GFN1-xTB (tight binding) gives diamond-cubic Ge (space group Fd-3m) a mean atomic volume of 24.4 Å^3/atom. Experimentally, it has a volume of 22.63 Å³/atom (298 K, diffraction).
PET-MAD-S 1.6 (machine-learned potential) predicts that Hf2S3O (space group P21) (-1.6% biaxial strain in the (100) plane) has a mean atomic volume of 18.5 Å^3/atom.
GGA-PBE gives wurtzite CdS (space group P6₃mc, #186) a mean atomic volume of 26.3 Å^3/atom. As measured, CdS (P63mc) has a volume of 25.12 Å³/atom (diffraction).
PET-OMAD-S (machine-learned potential) predicts that orthorhombic Ga₂InLu₂N₇Sc₂ (space group Imm2, #44) has a mean atomic volume of 11.4 Å^3/atom.
PBE+D3(BJ) gives hexagonal ordered W₀.₇₅Mo₀.₂₅S₂ (space group P6̄m2, #187) (uniaxially strained by +0.5% along [11̄00]) a mean atomic volume of 17.5 Å^3/atom.
GGA-PBE gives alpha-W a mean atomic volume of 16.1 Å^3/atom. Experiment gives it a volume of 15.85 Å³/atom (diffraction).
GGA-PBE gives WC-type NTa a mean atomic volume of 10.9 Å^3/atom. When NTa (P-6m2) is measured, the volume is 10.78 Å³/atom (diffraction).
PET-MAD-S 1.6+D3(BJ) (machine-learned potential) predicts that monoclinic ordered Hf₀.₅Ti₀.₅O₂ (space group P2₁/m, #11) (at 6 GPa) has a mean atomic volume of 10.3 Å^3/atom.
PET-OMat-S+D3(BJ) (machine-learned potential) predicts that 1T-HfS₂ (space group P3̄m1, #164) has a mean atomic volume of 21.5 Å^3/atom.
r²SCAN predicts that tetragonal ordered In₀.₅Ga₀.₅N (space group I4̄2d, #122) has a mean atomic volume of 13.4 Å^3/atom.
MACE-MPA-0 (machine-learned potential) gives NdAl2BO6 (space group R32) (remark: not the ground state) a mean atomic volume of 10.1 Å^3/atom.
GGA-PBEsol predicts that monoclinic Bi₂FeO₆Ru (space group C2/m, #12) has a mean atomic volume of 12.2 Å^3/atom.
CHGNet 0.3.0 (machine-learned potential) gives tetragonal CuLi₂NaSe₄Ti (space group P4̄2m, #111) a mean atomic volume of 25.4 Å^3/atom.
GGA-PBEsol predicts that La2Mn2I (space group P-6m2) has a mean atomic volume of 24.5 Å^3/atom.
PET-OMat-S (machine-learned potential) gives rhombohedral Fe₃RuSi₄ (space group R3, #146) a mean atomic volume of 11.6 Å^3/atom.
PET-MAD-S 1.6 (machine-learned potential) gives monoclinic AlInNSb (space group Cm, #8) (remark: doubtful: it relaxed to a cell whose proportions differ from the given one's by over 8%) a mean atomic volume of 19.4 Å^3/atom.
Stillinger-Weber (force field) predicts that Zn3S2Te (space group P3m1) (+1% biaxial strain in the (0001) plane) has a mean atomic volume of 23.1 Å^3/atom.
SevenNet-0 (machine-learned potential) gives orthorhombic AuPb₂Sn₂ (space group Aea2, #41) (remark: doubtful: it relaxed to a cell whose proportions differ from the given one's by over 8%) a mean atomic volume of 28.3 Å^3/atom.
SevenNet-l3i5 (machine-learned potential) predicts that monoclinic O₂Zr (uniaxially strained by +2.4% along [100]) has a mean atomic volume of 12.4 Å^3/atom. As measured, unstrained O2Zr (P21/c) has a volume of 11.70 Å³/atom (diffraction).
GGA-PBEsol gives cubic Ru (space group Fm3̄m, #225) a mean atomic volume of 13.4 Å^3/atom. As measured, Ru (P63/mmc) has a volume of 13.57 Å³/atom (diffraction).
DFT-LDA predicts that tetragonal Al₂CuNi (space group P4/mmm, #123) ((110) biaxial strain, ε = -4.5%) has a mean atomic volume of 11.1 Å^3/atom.
MEAM (force field) gives cubic Ni₃Pd (space group Fm3̄m, #225) (at 2.5 GPa) a mean atomic volume of 11.9 Å^3/atom.
PET-MAD-S 1.6 (machine-learned potential) predicts that monoclinic Nb₂O₁₀TaV (space group Cm, #8) (at 10 GPa) has a mean atomic volume of 11.6 Å^3/atom.
PBE+D3(BJ) predicts that monoclinic Cl₈HfSn (space group P2, #3) (uniaxially strained by -3% along [100]) has a mean atomic volume of 26.9 Å^3/atom.